Simulation summary

NaLiTa₂O₆ (R3, No. 146) by DFT-PBE → computed band gap 3.23 eV
(1 0 0)-oriented CuSbS₂ surface (Pnma, No. 62), 15.0 Å film by DFT-PBEsol → computed band gap 0.22 eV [experiment: CuSbS2 (Pnma): optical gap = 1.4 eV (taken as an indirect edge, at an unstated temperature, by diffuse reflectance, on a powder)]
HSnPO3 (Cc), sheet, 1 layer by DFT (LDA) → computed band gap 4.01 eV
Al₆SbP₂As₃ (Cm, No. 8) by DFT-PBEsol → computed band gap 1.19 eV